Simulation summary

CoCuAl₂ (R3m, no. 160)
functional: EAM (force field)
remark: doubtful: it relaxed to a cell whose proportions differ from the given one's by over 8%
bulk modulus: 88 GPa

quartz-type gallium orthoarsenate, under uniaxial strain of -2.4% in the [112̄0] direction, other dimensions fixed
functional: PBEsol
energy relative to the unstrained cell: 1.698 meV/atom
uniaxial stress, positive in tension: -1.209 GPa

Si₄GeC₃ (P4̄3m, no. 215)
functional: PBE
volume: 12.9 Å³ per atom

GaBN₂ (R3m, no. 160)
functional: HSE06@PBE
calculated band gap: 4.18 eV

Mg3Sb2 (Pn-3m)
functional: HSE06@PBE
calculated band gap: 0.93 eV
measured: Mg3Sb2 (α, P-3m1): band gap 0.82 eV (298 K)

wurtzite boron monophosphide
functional: GFN1-xTB (tight binding)
volume: 12.0 Å³ per atom
measured: BP (F-43m): volume 11.68 Å³/atom (diffraction)

Al₄Te₂SeS (P3m1, no. 156)
functional: r2SCAN+D3(BJ)
electron effective mass: 0.44 electron masses

FeB₂N₃ (R32, no. 155), magnetic ordering: ferromagnetic
functional: HSE06
calculated band gap: 0.71 eV

W2TaN3 (P-6m2)
functional: rSCAN
volume: 10.4 Å³ per atom

NiPt (P6̄m2, no. 187), +3.6% strain applied along the [0001] axis
functional: LDA
calculated band gap: 0.00 eV
measured: unstrained Pt0.5Ni0.5 (alloy, disordered fcc, Fm-3m): band gap 0 eV (a metal, no gap)

GeSi5N8 (Pm), -0.8% biaxial strain in the (001) plane
functional: HSE06@PBE
calculated smallest direct gap: 5.674 eV

fluorite-type MgF2 (Fm-3m)
functional: GW (G0W0 from PBE)
calculated band gap: 10.29 eV
measured: MgF2 (P42/mnm): band gap 12.0 eV

Ba₄Zr₃MnO₁₂ (P4/mmm, no. 123)
functional: PBE+U
largest spin moment on one atom: 3.610 μB

beta-gallium(III) nitride
functional: r2SCAN+D4
calculated smallest direct gap: 2.192 eV
measured: band gap 3.3 eV (zincblende, 0 K, direct)

Si4GeSn3 (Cm)
functional: PBEsol
volume: 25.3 Å³ per atom

strontium hafnium oxide (R3m, no. 160)
functional: B3LYP
calculated band gap: 5.74 eV
measured: SrHfO3 (cubic perovskite, Pm-3m): band gap 6.1 eV